Simulation summary

Compound; Symmetry; Case; lab value; Functional; Remark; Calculated lowest direct bandgap [eV]
Mo2S3Se; C2/m; two-dimensional (2D) nanosheet, 2 layers thick; -; rev-vdW-DF2; -; 1.476
(11-20) lonsdaleite elemental silicon surface; -; 7.7 Å layer with hydrogen surface passivation; bulk Si (Fd-3m): smallest direct gap 3.5 eV (298 K, at zone centre); PBE0@PBE; -; 3.272
Zn3S2Se; R3m; (11-20) surface, 7.7 Å film; -; HSEsol; -; 3.537
(11-20) ScInN2 surface; P3m1; 5.3-Å-thick slab; -; HSEsol; -; 2.104
In4Se3S; Cm; two-dimensional (2D) nanosheet, 1-layer; -; r2SCAN+D3(BJ); -; 2.156
zinc-blende AlAs; F-43m; (110) surface, 10.1 Å film; bulk AlAs (zinc blende, F-43m): smallest direct gap 3.03 eV (300 K); GGA-PBE; -; 1.310
In3Al2PAs4; R3m; (11-20) surface, 4.2 Å film; -; SCAN; -; 2.126
rock-salt RbCl; Fm-3m; (001) surface, 16.3 Å film; bulk RbCl (rocksalt, Fm-3m): band gap 8.2 eV (80 K, direct, Γ15(3/2)-Γ1 interband threshold, optical absorption); PBE0@PBE; -; 6.828
MgSiO3 (magnesium metasilicate); C2/m; (100) surface plane, 18.8-Å-thick slab; bulk MgSiO3 (enstatite, Pbca): band gap 8.8 eV (300 K, normal-incidence specular reflectance); HSE06@PBE; -; 6.403
WMoSSe3; Cm; -; -; HSE06; -; 1.837
(010) GeSiN2O surface; Cm; 4.5-Å-thick slab; -; HSEsol; -; 2.091
(10-10) Zn3Si2GeN6 surface; P31m; 9.4-Å-thick slab; -; GGA-PBE; -; 0.699
InAlSeTe; P3m1; two-dimensional (2D) nanosheet, 2 layers thick; -; PBE0@PBE; -; 1.842
Sb2Se3 (antimony(III) selenide); Pnma; -; smallest direct gap 1.17 eV (orthorhombic, 298 K); PBE0@PBE; -; 1.865
Ga5P2As3; Imm2; (100) surface, 5.9 Å film; bulk GaAs0.6P0.4 (alloy, F-43m): band gap 1.91 eV (300 K); PBEsol+D3; -; 0.608
(100) rutile tin(IV) oxide surface; P42/mnm; 9.5-Å-thick slab; bulk SnO2 (P42/mnm): band gap 3.6 eV (bulk); RPBE; -; 1.008
ScSbSe2Te; R3m; two-dimensional (2D) nanosheet, 1-layer; -; HSE06; -; 1.830
(11-20) K2CdZnBi2 surface; P-6m2; 4.8-Å-thick slab; -; HSE06; -; 1.502
Cs2O; R-3m; (11-20) surface, 6.4 Å film; bulk Cs2O (R-3m): smallest direct gap 2.2 eV (powder, 4.2 K, optical absorption); HSE06@PBE; -; 1.877
(010) Zn2SSe surface; Cm; 5.8-Å-thick slab; -; LDA; -; 2.800
2H beta-gallium monoselenide; -; -; smallest direct gap 1.97 eV (powder, diffuse reflectance); HSE06; -; 1.718
AgCuI2; P21/m; -; -; GGA-PBEsol; -; 1.032
Sb4S3Te3; Cm; sheet, 2 layers; -; HSE06@PBE; -; 0.676
Al2InGaO6; P-3m1; (10-10) surface, 5.4 Å film; -; HSE06@PBE; -; 3.443
(11-20) GaBSb2 surface; R3m; 8.1-Å-thick slab; -; GGA-PBEsol; -; 0.684
(100) PNbS4 surface; I-4; 11.3-Å-thick slab; -; revPBE; doubtful: the cells may differ in a second way, such as a distortion that only some of them made, so their differences needn't come from the stated change; 1.006
(11-20) Ge5SiC2 surface; P3m1; 7.2-Å-thick slab; -; GGA-PBEsol; -; 0.390
(001) scheelite-type rubidium pertechnetate surface; I41/a; 13.1-Å-thick slab; -; GGA-PBE; -; 3.345
(11-20) Mg4SSe3 surface; R3m; 10.3-Å-thick slab; -; SCAN; -; 3.477
(001) rutile-type zirconium oxide surface; -; 8.1-Å-thick slab; bulk ZrO2 (monoclinic, P21/c): smallest direct gap 5.3 eV (electron energy loss spectroscopy); GGA-PBE; -; 2.950
In2SeS; Cm; two-dimensional (2D) nanosheet, 1-layer; -; revPBE+D3(BJ); -; 2.026
Bi2Sb2Se3Te3; Cm; -; -; HSE06@PBE; -; 0.255